Computed values

PBEsol+U predicts that cubic Ru3Gd (space group No. 221) has a net magnetization of 1.58 μB/atom.
PBE gives hexagonal In2Cu2CoNi (space group No. 187) (using the NiAgCu2In2 cell parameters) a net magnetization of 0.16 μB/atom.
PBE predicts that cubic PbVCs2I6 (space group No. 225) has a net magnetization of 0.30 μB/atom.
PBE predicts that β-CrPO4 (remark: not the ground state) has a net magnetization of 0.50 μB/atom.
PBE predicts that tetrataenite (FeNi) (P4/mmm starting geometry) has a net magnetization of 1.63 μB/atom. Experimentally, FeNi (alloy, Fm-3m) has a saturation moment per atom of 1.64 μB (magnetic induction).
PBE+U gives monoclinic MnZnSrF7 (space group No. 5) a net magnetization of 0.40 μB/atom.
PBEsol gives rhombohedral VNa4SiF12 (space group No. 166) a net magnetization of 0.06 μB/atom.
PBE+rVV10L gives Ca2CuFeO4 (space group P4/mmm) (+3.6% biaxial strain in the (001) plane) a net magnetization of 0.45 μB/atom.
PBE predicts that trigonal Re2S3Te (space group No. 156) has a net magnetization of 0.09 μB/atom.
PBEsol gives Fe3CoPd2 (space group P3m1) (remark: doubtful) a net magnetization of 1.73 μB/atom.
PBE gives tetragonal NiRhFe2 (space group No. 123) (-0.75% [001] uniaxial strain) a net magnetization of 1.88 μB/atom.
PBEsol predicts that monoclinic W2CoMnO8 (space group No. 3) (-0.75% [001] uniaxial strain) has a net magnetization of 0.63 μB/atom.
LDA gives hexagonal VFeS2Se2 (space group No. 187) a net magnetization of 0.28 μB/atom.
rVV10 gives α-MoCl3 (space group No. 12) (-3.6% equibiaxial strain in (001), other strain components zero) a net magnetization of 0.00 μB/atom.
PBE predicts that Co (space group Fm-3m) has a net magnetization of 1.61 μB/atom. In the lab, it shows a saturation moment per atom of 1.753 μB (fcc, 0 K).
MS2 predicts that rhombohedral BiFeO3 (space group R3c) has a net magnetization of 0.00 μB/atom. When BiFeO3 (perovskite) is measured, the saturation moment per atom is 0.01 μB (in a saturating field, 5 K, weak ferromagnetism of canted antiferromagnet, epitaxial film, SQUID magnetometry).
BLYP gives CoCu3 (space group Cmmm) a net magnetization of 0.33 μB/atom.
PBE gives tetragonal Ni6FeMn (space group No. 123) (+1.6% equibiaxial strain in (001), other strain components zero) a net magnetization of 1.25 μB/atom.
LDA (VWN) predicts that CaMn2Pb2 (space group I4/mmm) (spins alternating (001) planes) has a net magnetization of 0.00 μB/atom.
PBEsol gives monoclinic Ni3PtFe4 (space group No. 12) (+2% equibiaxial strain in (001), other strain components zero) a net magnetization of 1.61 μB/atom.
r2SCAN gives monoclinic CoFeCs6O5 (space group No. 8) a net magnetization of 0.08 μB/atom.
PBE gives an atomically thin sheet of MnMgCl4 a net magnetization of 0.83 μB/atom.
HSE06 gives spinel CuGa2O4 (space group Fd-3m) a net magnetization of 0.14 μB/atom.
PBEsol predicts that NiPd (space group P4/mmm) (P4/mmm order with 22% unlike pairs) has a net magnetization of 0.45 μB/atom.
PBEsol predicts that Co3Pt2Cu3 (space group P4mm) (-1% biaxial strain in the (001) plane) has a net magnetization of 0.70 μB/atom.
PBE predicts that YBaCuFeO5 (space group P4mm) has a net magnetization of 0.50 μB/atom.
vdW-DF-cx predicts that monoclinic MnIr (space group No. 12) (+1.5% (001) biaxial strain) has a net magnetization of 0.00 μB/atom.
r2SCAN gives B2 FeCo a net magnetization of 2.40 μB/atom. Experiment gives it a saturation moment per atom of 2.35 μB (CuZn type, 0 K, ordered state).
r2SCAN gives triclinic Ni6LuNaO8 (space group No. 1) a net magnetization of 0.26 μB/atom.
PBE gives FeCoCu (space group P3m1) a net magnetization of 1.18 μB/atom.
PBE predicts that monoclinic RuLa2LiO6 (space group No. 14) (+1.5% (100) biaxial strain) (remark: not the ground state) has a net magnetization of 0.30 μB/atom.
r2SCAN gives rhombohedral ScMn2BiO6 (space group No. 146) a net magnetization of 0.80 μB/atom.